Computed values

r2SCAN+U predicts that scheelite-type BaMoO4 (I41/a) (remark: without LO-TO splitting) has a highest zone-center phonon frequency of 908 cm⁻¹. When it is measured, the highest zone-centre phonon is 892 cm⁻¹ (spontaneous Raman).
DFT (r2SCAN) predicts that Li3YS3 (R-3) has a bulk modulus of 49 GPa.
r2SCAN+rVV10 gives CsSbO3 (Fd-3m) a density of 6.38 g/cm³, an energy above competing phases of 100 meV/atom and a cohesive energy of 4.09 eV/atom.
DFT (r2SCAN) gives Ti4Co7Si6 (Im-3m) a density of 6.25 g/cm³, an energy above competing phases of 20 meV/atom, a cohesive energy of 5.35 eV/atom and a states at Fermi level of 0.59 per eV per atom.